Computed values

defect stannite HgIn2Te4
functional: r2SCAN+rVV10
E_form: -0.38 eV atom⁻¹

sperrylite (PtAs2)
functional: HSE
calculated Eg: 0.70 eV
experiment: band gap = 0.55 eV

enargite-type Cu3PS4
functional: optB86b-vdW
V/N: 17.3 Å³/atom
experiment: volume = 17.52 Å³/atom (diffraction)

alpha-Al2O3 (R-3c)
functional: BEEF-vdW
calculated Eg: 6.04 eV
experiment: band gap = 8.8 eV (α (sapphire))

In(OH)3 (No. 148)
functional: MS2
lattice parameter a: 11.368 Å
c-axis lattice parameter: 6.892 Å

In (I4/mmm)
functional: HSEsol
remark: from a calculation that gave no moduli
elastic modulus C11: 55.7 GPa
elastic modulus C12: 36.0 GPa
elastic modulus C13: 47.8 GPa
elastic modulus C33: 44.8 GPa
elastic modulus C44: 6.5 GPa
elastic modulus C66: 3.2 GPa
experiment: C11 = 45.35 GPa (tetragonal, single crystal, 300 K, adiabatic), C12 = 40.1 GPa (body-centered tetragonal, single crystal, 298 K, adiabatic), C13 = 41.5 GPa (body-centered tetragonal, single crystal, 298 K, adiabatic), C33 = 44.9 GPa (tetragonal, single crystal), C44 = 6.55 GPa (single crystal, 293 K), C66 = 12.2 GPa (tetragonal, single crystal, 300 K, adiabatic)

rhombohedral LaAlO3 (R-3c)
functional: B3LYP
calculated minimum direct band gap: 6.00 eV
experiment: band gap = 5.6 eV (single crystal, optical measurement)

rock-salt RbCl (Fm-3m)
functional: revTPSS
zone-center TO phonon frequency: 102 cm-1
experiment: zone-centre TO phonon = 119 cm⁻¹ (far-infrared spectroscopy)